Compound & Space group & Case & Method & Remark & Result & measured \\
\hline
PbGeSi$_6$C$_6$Sn$_2$ & Pm, no. 6 & two-dimensional structure, 2-layer-thick film & r2SCAN+SOC & doubtful & work function 3.88 eV & - \\
CoCu & P-6m2 & (11-20) surface, 8.6 Å film & PBEsol & - & mean distance to the nearest neighbour 2.370 Å; distance between the film's outermost nuclei 7.370 Å; shortest distance between two atoms 2.281 Å & - \\
CaIn intermetallic & I4/mmm, no. 139 & - & LDA & - & density of states within about 0.4 eV of the Fermi level 0.452 states/eV per atom & - \\
Te$_5$Se & C2, no. 5 & (100) surface, slab thickness = 11.8 Å & LDA & - & calculated band gap 0.57 eV & - \\
MoSeTe & P-3m1, no. 164 & Br replacing Te, biaxially strained by +1.2% in the ordered crystal's own (0001) plane, 1 out of 8 & rev-vdW-DF2 & - & lattice constant a 3.459 Å; lattice constant c 13.40 Å; mean distance from the doped site to its 3 nearest neighbours 2.654 Å; change in volume per atom -0.550 % & - \\
Al$_5$InAs$_3$P$_3$ & P1, no. 1 & - & PBE & doubtful: it includes the strain energy of another functional's geometry & energy of mixing from Al5InP6 and Al5InAs6 in the Cm structure 3.363 meV/atom & - \\
tungsten molybdenum nitride WMoN & P2/m, no. 10 & (110) surface, slab thickness = 7.4 Å & r2SCAN & - & surface energy 2.47 J/m² & - \\
PdNi$_2$ intermetallic & P-3m1, no. 164 & - & PBEsol & - & density of states within about 0.2 eV of the Fermi level 1.646 states/eV per atom; mean Fermi velocity 2.579 10⁵ m/s; spin polarisation near the Fermi level -77.41 %; largest spin moment on one atom 0.786 μB; shear modulus (Hill average) 86.74 GPa; Young's modulus (Hill average) 228.7 GPa & - \\
AgCuAu$_2$Sn$_2$ intermetallic & Immm, no. 71 & - & PBE & - & volume 19.8 Å³ per atom & - \\
rock salt calcium selenide & Fm-3m, no. 225 & (110) surface, slab thickness = 10.5 Å & PBE & - & calculated band gap 1.72 eV & bulk CaSe (NaCl type, Fm-3m): band gap = 3.85 eV (single crystal, 2 K, indirect, X conduction band to Γ valence band) \\
cesium cadmium bromide & P6$_3$/mmc, no. 194 & (10-10) surface, slab thickness = 6.6 Å & PBE0@PBE & - & calculated smallest direct gap 5.109 eV & bulk CsCdBr3 (P63/mmc): optical gap = 4.1 eV (experimental value quoted from earlier work) \\
WMoSSe$_3$ & P3m1, no. 156 & P replacing Se (site 3 of 3), -2% biaxial strain in the (0001) plane, 1/12 doping & r2SCAN+rVV10 & doubtful: it includes the strain energy of another functional's geometry & substitution energy 1.34 eV & - \\
PVO$_4$ & I-4, no. 82 & (100) surface, slab thickness = 5.2 Å & WC & - & ionization potential 5.64 eV & - \\
tantalum molybdenum sulfide TaMoS$_4$ & P-6m2, no. 187 & Re replacing Mo, -1.2% biaxial strain in the (0001) plane, 1/4 doping & PBE+D3(BJ) & - & density of states within about 0.4 eV of the Fermi level 0.407 states/eV per atom & - \\
BiSbSeTe$_2$ & P2$_1$/m, no. 11 & two-dimensional structure, 1 layer thick & PBE+D3(BJ) & - & electron affinity 4.34 eV & - \\
NaLaOSe & R3m, no. 160 & (11-20) surface, slab thickness = 10.0 Å & HSE06@PBE & - & calculated band gap 2.64 eV & - \\